CaGe4O9 (No. 5), -0.5% biaxial strain in the (010) plane by r2SCAN meta-GGA (remark: without LO-TO splitting) → highest phonon wavenumber at q = 0 (without LO–TO splitting) 910 cm-1
ordered Rb0.8K0.2H (No. 166) by r2SCAN meta-GGA → mean atomic volume 26.1 A^3/atom
WAgGa2 (No. 123) by SCAN → mean density of states in a window of roughly ±0.2 eV centred on EF 0.342 states/eV per atom
β-cristobalite SiO2 (No. 122) by r2SCANh → mean atomic volume 15.1 A^3/atom; vs experiment: SiO2 (P3221): volume 13.03 Å³/atom (diffraction)
Au2InSn (No. 6) by DFT (PBEsol) → mean density of states in a window of roughly ±0.2 eV centred on EF 0.336 states/eV per atom, average Fermi velocity 10.21 10⁵ m/s, shear modulus (VRH average) 17.32 GPa, Young's modulus (Voigt–Reuss–Hill average) 48.64 GPa, intraband plasma frequency ωp (isotropic average) 7.401 eV, direction-averaged ρλ 10.70 10⁻¹⁶ Ω m²
Cd2HgZnSe3S (Pmm2) by Stillinger-Weber (force field) → mean atomic volume 25.7 A^3/atom
In5GaP4Sb2 (No. 156) by PET-MAD-S 1.6 (machine-learned potential) → mean atomic volume 27.6 A^3/atom
LiFeHf2O6 (No. 146) by HSE06 hybrid DFT → ρ 7.524 g/cm3, mean distance to the closest neighbouring atom 2.021 angstrom, lattice constant a 5.314 angstrom